1. Al6P2As3Sb [Cm], +1.6% [001] uniaxial strain: PBE+D3(BJ) computed band gap 1.3 eV
2. CrSi2 [P6422]: PET-OMat-S+D3(BJ) (machine-learned potential) (remark: without LO-TO splitting) top optical phonon 489 cm-1; vs measured: highest zone-centre phonon 456 cm⁻¹ (single crystal, 295 K, circularly polarised Raman)
3. Hf2SrBaO6 [Pmm2]: PBE computed band gap 3.7 eV
4. Pb2Pd3Co5Ge2 [Pmm2], at a pressure of 4.5 GPa: r2SCAN+rVV10 density of states within about 0.4 eV of the Fermi level 0.604 states/eV per atom, spin polarisation near the Fermi level -40.09 %, largest spin moment on one atom 1.670 μB
5. Zr3La2Na2O10 [I4/mmm]: r2SCAN density 5.062 g/cm³, mean distance to the nearest neighbour 2.108 Å, lattice constant a 4.049 Å, lattice constant c 30.31 Å, mean distance from the Zr site to its first shell of neighbours 2.050 Å
6. Zr3Cl4F2, isolated sheet, uniaxially strained in-plane by -0.75%, normal to a shortest lattice vector: PW91 hole mass (harmonic mean over directions) 0.516 m_e
7. ordered Cd0.6Zn0.4O [I4/mmm]: LDA (remark: doubtful) density of states within about 0.2 eV of the Fermi level 0.039 states/eV per atom
8. silver iron oxide (AgFeO2) [Cmcm], under uniaxial strain of +3% in the [100] direction, other dimensions fixed: PBE mean distance to the nearest neighbour 2.068 Å, shortest distance from O to its first shell of neighbours 2.054 Å, longest distance from O to its first shell of neighbours 2.111 Å
9. SnGe2O6 [C2], ordered, space group P1, 33% unlike pairs: HSE06 (remark: doubtful: it includes the strain energy of another functional's geometry) energy relative to the C2 order with 67% unlike pairs 10.70 meV/atom
10. PdCo3 [C2/m], ferromagnetic: r2SCAN computed band gap 0.0 eV
11. Zr2V2C3N [R-3m]: PBEsol computed band gap 0.0 eV
12. Mg3Cd2ZnSe6 [P1], P1 order with 60% unlike pairs: SevenNet-0+D3(BJ) (machine-learned potential) energy of formation -0.9 eV/atom